DFT results

Calculations on PaP3 (C2/m) with r2SCAN, from the Fermi surface yield a mean plasma frequency of 2.49 eV.
With HSE06, we obtain for Ba₂TaSbO₆ (R3, #146) a formation energy of -2.56 eV/atom.
With r2SCAN, we obtain for 3R-zirconium dichloride (R3m, #160) a mean electron effective mass of 0.86 m_e.
With HSE06, we obtain for K2SrMgI4Br2 (Cmc21) a calculated least direct gap of 4.79 eV.
With r2SCAN+rVV10, we obtain for CaAgCl₃ (R3c, #161) a net magnetic moment of 0.00 μB/atom.
Calculations on SnSiF₆ (P3, #143) with r2SCAN (remark: without LO-TO splitting) yield a highest zone-center phonon frequency of 719 cm-1.
Calculations on PbPoF₆ (Fm3̄m, #225) with r2SCAN+rVV10 yield a density of 4.60 g/cm³ and a cohesive energy of 3.73 eV/atom.
Calculations on PbZr(BO₃)₂ (R3̄, #148) with r2SCAN yield a formation energy of -2.70 eV/atom.
With r2SCAN, we obtain for Cs₂TlGaF₆ (Fm3̄m, #225) an electronic permittivity of 2.56, a lowest optical vibration at Γ of 48 cm⁻¹ and a highest vibration at Γ, with the longitudinal shift of 525 cm⁻¹.
With r2SCAN, we obtain for CsRbSeO₃ (P3̄m1, #164) a shear modulus of 11 GPa and a Young's modulus of 28 GPa.
Calculations on NaCuO (I4/mmm) with HSE06 yield a calculated least direct gap of 2.81 eV.
With G₀W₀@r2SCAN, we obtain for tetragonal lithium metaborate a least direct gap by G0W0 from r2SCAN of 10.92 eV and an excess of the least direct gap over the band gap by G0W0 from r2SCAN of 0.09 eV. Measurements on LiBO2 (P21/c) find an optical gap of 7.56 eV (vacuum-UV transmission cutoff).